First-principles data

compound, space group, system, method, remark, result, expt.
CdZn₅O₆, P3m1, -0.5% biaxial strain in the (0001) plane, DFT-PBE, -, volume 13.0 Å³ per atom, -
Bi₅SbSe₂Te₇, P3m1, "+1% biaxial strain in the (0001) plane, other dimensions held", rVV10, -, "energy relative to the unstrained cell 1.905 meV/atom; mean in-plane stress, positive in tension 0.871 GPa", -
KLaTi₂O₆, I-42m, -, DFT-HSE06, -, calculated band gap 3.40 eV, -
rock-salt MgSe, Fm-3m, -, DFT (LDA), -, mean electron effective mass 0.28 electron masses, -
LiPtAuGa, F-43m, -, DFT-PBE, -, volume 15.6 Å³ per atom, -
LiGeNbO5, Pnma, -, HSE06@PBE, -, calculated band gap 5.53 eV, -
Li9Si4, P63/mmc, on the lattice of Li9Ge4, DFT-PBE, -, mean distance to the nearest neighbour 2.573 Å; mean distance from the Si site to its first shell of neighbours 2.847 Å, -
Mo₂IrCo, P3m1, -, DFT (LDA), -, density of states within about 0.2 eV of the Fermi level 0.978 states/eV per atom; mean Fermi velocity 3.503 10⁵ m/s; spin polarisation near the Fermi level -19.09 %; largest spin moment on one atom 0.684 μB, -
Mg₂TiGeO₆, R3, -, DFT-PBE, -, hole mass (harmonic mean over directions) 1.639 m_e, -
scandium tantalate, Cmmm, -, MACE-MPA-0 (machine-learned potential), -, volume 12.2 Å³ per atom, -
Ti₂NbN₃, C2/m, -, DFT (LDA), -, volume 9.5 Å³ per atom, -
Zr₄O₇Te, Pmm2, +2.4% uniaxial strain along [010], DFT-PBEsol, -, longest distance from O to its first shell of neighbours 2.243 Å; mean transverse strain -0.276 %, -
PbSiC₂, P3m1, -, GW (G0W0@PBE), -, calculated smallest direct gap 0.894 eV, -
Al₃PAsSb, Imm2, -, DFT-PBEsol, -, volume 24.0 Å³ per atom, -
InSbCl₃I₃, P3, -, MACE-MPA-0+D3(BJ) (machine-learned potential), -, lowest optical phonon at the zone centre (negative if imaginary) 39.98 cm⁻¹, -
EuRu₂GaAs, I4mm, "+1.5% biaxial strain in the (001) plane, other dimensions held", DFT-PBE, -, mean distance to the nearest neighbour 2.627 Å; shortest distance from Ru to its first shell of neighbours 2.434 Å; longest distance from Ru to its first shell of neighbours 2.495 Å, -
ScZnAlO₄, R3m, -2% biaxial strain in the (0001) plane, DFT-PBEsol, -, volume 10.5 Å³ per atom, -
ScF3, R-3c, on the lattice of InF3, DFT-PBE, without LO-TO splitting, highest zone-center phonon frequency 610 cm⁻¹, "unstrained ScF3 (Pm-3m): highest zone-centre phonon = 520 cm⁻¹ (powder, infrared absorption band)"
Fe₃Ni₅Zn₂, P4/mmm, +2.25% shear strain between [100] and [001], DFT-PBE, -, density of states within about 0.2 eV of the Fermi level 0.593 states/eV per atom; spin polarisation near the Fermi level -37.00 %; largest spin moment on one atom 2.680 μB; energy relative to the unstrained cell 2.097 meV/atom; shear stress 2.565 GPa, -
GeSi₂C₂Sn, Cm, +0.5% uniaxial strain along [010], optB88-vdW, -, volume 15.7 Å³ per atom, -
Lu2YN3, Immm, -, SevenNet-0 (machine-learned potential), -, bulk modulus 157 GPa, -
RuNi₂Si₆, P-3m1, -, SevenNet-0 (machine-learned potential), -, volume 14.0 Å³ per atom, -
PdIrAl4, P4/mmm, -, DFT (LDA), doubtful: it includes the strain energy of another functional's geometry, formation energy -0.55 eV per atom, -
GaAl₂Sb₂As, Imm2, -, DFT-PBE, -, calculated smallest direct gap 0.439 eV, -
lanthanum scandate, P3m1, -, WC, -, mean electron effective mass 1.02 electron masses, -
CrSi₃P₃, P2₁, -, DFT-PBE, -, net magnetic moment 0.00 μB per atom, -
SrCeO3, P3m1, +2.4% biaxial strain in the (0001) plane, B3LYP, -, calculated band gap 3.54 eV, -
YPtSn2, P4/mmm, -, DFT-PBE, -, density of states within about 0.2 eV of the Fermi level 0.495 states/eV per atom; shear modulus (Hill average) 24.24 GPa; Young's modulus (Hill average) 66.44 GPa; elastic constant C11 110.5 GPa; elastic constant C12 90.56 GPa; elastic constant C13 63.71 GPa, -
InVC₂, R3m, +3% biaxial strain in the (11-20) plane, DFT-PBEsol, -, volume 14.1 Å³ per atom, -
Bi7Sb, R3m, +1% uniaxial strain along [0001], DFT-PBE, -, mean transverse strain -0.218 %, -
RhCo₃, Cmc2₁, -, SevenNet-0 (machine-learned potential), -, formation energy 0.03 eV per atom, -
Na₄SbCoO₅, Cmcm, -, PBE+U, -, volume 14.1 Å³ per atom, -